| formula | symmetry | theory | volume [Å³ per atom] | lab value |
|---|---|---|---|---|
| Tl2TeBr2Cl4 | #87 | r2SCAN+rVV10 | 29.4 | - |
| Ta3As2Te2 | R-3m | r2SCAN+rVV10 | 21.3 | - |
| alpha-MnTe | - | GGA-PBE | 23.5 | volume 25.70 Å³/atom (300 K, diffraction) |
| yttrium osmium silicide (YOs3Si2) | #191 | r²SCAN | 16.2 | - |
| P8Cl | C2/m | r2SCAN+rVV10 | 20.8 | - |
| lithium calcium nitride (LiCaN) | #166 | r²SCAN | 13.4 | - |
| AgMnTe2 | P4/mmm | r2SCAN+rVV10 | 24.3 | - |
| hcp Re | - | r²SCAN | 14.7 | volume 14.71 Å³/atom (diffraction) |
| TaNiPt intermetallic | #151 | r²SCAN | 14.5 | - |
| CrMnGaC | R3m | GGA-PBE | 11.3 | - |
| sodium platinum arsenide (Na2PtAs2) | #63 | r²SCAN | 22.4 | - |
| Ba2CdBi2 | Ibam | r2SCAN+rVV10 | 39.3 | - |
| TmS2 | P21/c | r²SCAN | 19.4 | - |
| cesium cerium chloride (Cs2CeCl6) | #164 | r2SCAN+rVV10 | 31.7 | volume 32.48 Å³/atom (diffraction) |
| gadolinium lutetium oxide (GdLuO3) | #161 | r²SCAN | 14.3 | - |
| Rb3AuHg2Pb2 intermetallic | #12 | r2SCAN+rVV10 | 35.5 | - |